First-principles data

crystal & space group & case & method & remark & result & measured \\
\hline
erbium aluminum garnet (Al$_5$Er$_3$O$_{12}$) & - & - & rev-vdW-DF2 & 4f levels left out & theoretical bandgap energy 4.74 eV & - \\
Ge$_2$Na$_2$S$_6$Zn & Cc & - & rVV10 & - & V/N 23.4 Å³ per atom & volume 22.68 Å³/atom (293 K, diffraction) \\
gadolinium gallium garnet (Ga$_5$Gd$_3$O$_{12}$) & - & - & revPBE+D3 & - & Gd spin magnetic moment m$_s$ 6.83 μB & - \\
B1 LuN & - & - & r2SCAN+rVV10 & - & a-axis length 4.722 angstrom & a = 4.765 Å (295 K, powder X-ray diffraction) \\
O$_6$RbScSe$_2$ & P6$_3$mc & single point on the r2SCAN geometry & CAM-B3LYP & - & theoretical bandgap energy 9.14 eV & optical gap 4.9 eV (298 K, UV-vis diffuse reflectance) \\
cubic KO$_3$Ta & - & - & vdW-DF-cx & - & polycrystalline shear modulus G 129 GPa; aggregate Young's modulus 320 GPa; isotropic Poisson's ratio 0.235; C11 452 GPa; C12 76.1 GPa; C13 76.1 GPa & shear modulus 124 GPa, Young's modulus 316 GPa, Poisson's ratio 0.27, C11 434.4 GPa (cubic perovskite, single crystal, Brillouin scattering), C12 103 GPa (cubic, single crystal, 298 K) \\
L21 AlHfPd$_2$ & - & - & r2SCAN+D4 & - & a-axis length 6.372 angstrom & a = 6.367 Å (295 K, powder X-ray diffraction) \\
cubic Hf3N4 & I-43d & - & LAK & - & C33 398 GPa; C44 97.3 GPa; C66 97.3 GPa & - \\